m-ZrO₂, at 5 gigapascals by HSE03 => theoretical minimum direct band gap 5.183 eV; vs observed: ZrO2 (monoclinic, P21/c) at ambient pressure: smallest direct gap = 5.3 eV (electron energy loss spectroscopy)
Y₂CBr₂ (R3̄m), shear strain of +3.6% between the [112̄0] and [0001] directions by HSE06+D3 => theoretical minimum direct band gap 1.700 eV, ΔE vs. the undeformed cell 0.385 meV per atom, shear stress 0.164 GPa
SnCsBr₃ (I4/mcm) by HISS => theoretical minimum direct band gap 1.274 eV
Ge₄Si (C2/m) by HSE06 => theoretical minimum direct band gap 1.369 eV; vs observed: Si0.2Ge0.8 (hexagonal (lonsdaleite, 2H) random alloy, P63/mmc): band gap = 0.57 eV (nanostructure, 4 K, photoluminescence)
Bi₃SbO₂Se₄ (Cm) by WC => theoretical minimum direct band gap 1.123 eV
rutile GeO₂ (P4₂/mnm) by evGW@r2SCAN => theoretical minimum direct band gap 4.864 eV; vs observed: optical gap = 5.35 eV (rutile, direct-allowed transition)
palmierite-type Nb₂Ba₃O₈, -3% (101̄0) biaxial strain, out-of-plane dimension fixed by r²SCAN => theoretical minimum direct band gap 5.470 eV
Ga₄B₃P₇ (R3m), lattice fixed to that of Ga₄B₃As₇ by AM05 => theoretical minimum direct band gap 0.780 eV